formula	space group	system	method	remark	result	measured
ice VIII (water)	-	N incorporated on the O sublattice (N(O)), doped with 25% nitrogen	PBE0@PBE	doubtful	computed widest DOS gap near the Fermi level EF 4.657 eV	undoped H2O (ice, P63/mmc): optical gap 7.4 eV (ultraviolet absorption edge)
trigonal Ga2NP	P3m1	Mg incorporated on the Ga sublattice (Mg(Ga)) (next to 1 N), 1 out of 18	PBEsol	-	near-Fermi-level density of states (DOS, window half-width ≈ 0.4 eV) 0.114 states/eV per atom	-
TaWSe4	-	V substituting for Ta in a sheet, 1 in 6	PBE	-	work function Φ 5.30 eV	-
rhombohedral ordered AlP0.5Sb0.375As0.125	R3m	-	PBEsol	-	harmonic average of the effective mass of holes over crystal directions 0.234 m₀; energy relative to the composition-weighted average of Al2PAs and Al2PSb in their R3m forms 8.111 meV per atom	-
orthorhombic FeMgF4 (100) surface	Cmmm	6.7 Å slab	PBEsol	-	highest spin moment of any atom 3.635 μB	-
tetragonal NiCoTiSi6 (100) surface	I4mm	5.4 Å slab	r²SCAN	-	near-Fermi-level density of states (DOS, window half-width ≈ 0.2 eV) 0.438 states/eV per atom	-
ZrO2	P42/nmc	-	MACE-MPA-0 (machine-learned potential)	-	volume per atom 11.8 Å³ per atom	volume 11.16 Å³/atom (diffraction)
HfPtSe3Te	Pm	sheet, 1 layer	PBE+D3(BJ)	doubtful	work function Φ 4.48 eV	-